| Crystal | Symmetry | System | Method | Remark | Result | expt. |
|---|---|---|---|---|---|---|
| Mg3Cd5O8 | Pm | - | SevenNet-0 (machine-learned potential) | - | bulk modulus K 96 GPa | - |
| YSc3AlInAs6 | Pmm2 | - | PBE | doubtful: it includes the strain energy of another functional's geometry | formation energy -0.88 eV/atom | - |
| Te2PbO6 | P21/c | - | PBE | - | hole effective mass (harmonic mean over directions) 2.067 mₑ | - |
| SnZnSeTe | P3m1 | - | PBE | - | lowest zone-center optical phonon frequency (negative if imaginary) 19.76 cm^-1 | - |
| indium fluoride (InF3) | R-3c | at 8 gigapascals | PBE0@PBE | - | computed Eg (direct) 7.313 eV | InF3 (R-3c) at ambient pressure: band gap 8.2 eV |
| Be2C | Fm-3m | -1.5% uniaxial strain along [110] | PBEsol | - | low-frequency dielectric constant 14.2 | - |
| FeSi-type ruthenium monosilicide | - | - | PBE | - | GH 108.8 GPa; Young's modulus (Voigt–Reuss–Hill average) 279.5 GPa; C11 319.1 GPa; C12 164.5 GPa; C44 136.8 GPa | - |
| NiAgCu2 | P4mm | - | SevenNet-0 (machine-learned potential) | - | GH 30.12 GPa; Young's modulus (Voigt–Reuss–Hill average) 84.24 GPa; C11 182.4 GPa; C12 109.1 GPa; C13 131.5 GPa; C33 140.6 GPa | - |
| Sr2TiHfO6 | I4/m | - | PBEsol | without LO-TO splitting | highest phonon wavenumber at q = 0 (without LO–TO splitting) 819 cm^-1 | - |
| GaAlB2N4 | P3m1 | - | r2SCAN+rVV10 | - | hole effective mass (harmonic mean over directions) 0.763 mₑ | - |
| PbSi5Ge6 | P3m1 | +1.5% uniaxial strain along [0001] | r2SCAN | - | mean atomic volume 23.0 A^3/atom | - |
| body-centered tetragonal zinc oxide | - | biaxial ε∥ = -0.5%, (001) plane | PBE | - | mean atomic volume 12.9 A^3/atom | unstrained ZnO (P63mc): volume 11.90 Å³/atom (293 K, diffraction) |
| As2Sb2SeTe5 | Pm | biaxial ε∥ = +0.5%, (001) plane | HSE06@PBE | doubtful: the k-points may have missed a band edge, or a crossing of bands | computed Eg (direct) 0.351 eV | - |
| Cd2ZnS3 | C2 | biaxial ε∥ = +2%, (001) plane | PBEsol | - | longest S bond length in the first coordination shell 2.537 Å; relative change in the (001) interplanar spacing -2.408 % | - |
| Sc2InN3 | Immm | sheared by +2.25% between the [100] and [010] axes | PET-OMAD-S (machine-learned potential) | without LO-TO splitting | highest phonon wavenumber at q = 0 (without LO–TO splitting) 543 cm^-1 | - |
| molybdenum trioxide-II | P21/m | under uniaxial strain of +1.6% in the [010] direction | LDA | - | computed VBM–CBM gap 1.10 eV | unstrained MoO3 (orthorhombic alpha-MoO3, Pnma): band gap 3.2 eV |